Calculated properties

BEEF-vdW run on hafnium niobium germanide (HfNbGe2) [R-3m] finished: calculated energy gap = 0.00 eV
HSE12s run on BaAu2In2 intermetallic [I4/mmm] finished: calculated energy gap = 0.00 eV
DFT-PBEsol run on La3SbBiAs [C2/c], at 1.5 GPa finished: calculated energy gap = 0.00 eV
rMS-RPBEl run on SnC [Imm2], on the lattice of GeC finished: calculated energy gap = 0.00 eV
hybrid DFT (HSE06) run on TiMo3Si2C6 [P3m1], +1.5% uniaxial strain along [0001], other dimensions held finished: calculated energy gap = 0.00 eV
PBEsol+DMFT run on titanium arsenide [P-6m2], -3% biaxial strain in the (0001) plane finished: calculated energy gap = 0.00 eV; vs observed: unstrained TiAs (P63/mmc): band gap 0 eV (metallic, no gap)
GFN1-xTB (tight binding) run on 8H-silicon carbide [P63mc], at 2 GPa finished: calculated energy gap = 2.15 eV; vs observed: SiC (8H, P63mc) at ambient pressure: band gap 2.86 eV (indirect, exciton gap)
DFT-PBEsol run on Sn3Ge3Se2Te4 [Cm] finished: calculated energy gap = 0.24 eV
DFT (r2SCAN) run on cesium rubidium bismuth fluoride (CsRb2BiF6) [R3], +1% biaxial strain in the (0001) plane, other dimensions held finished: calculated energy gap = 5.29 eV
HSE12s+SOC run on Cu2GeSeTe2 [Cm] finished: calculated energy gap = 0.00 eV
hybrid DFT (HSE06) run on sodium copper selenide (NaCuSe) [Cmcm], at 4 GPa finished: calculated energy gap = 2.44 eV
DFT-PBEsol run on In3Co3Ir3Hf2Lu [Imm2] (remark: not the ground state) finished: calculated energy gap = 0.00 eV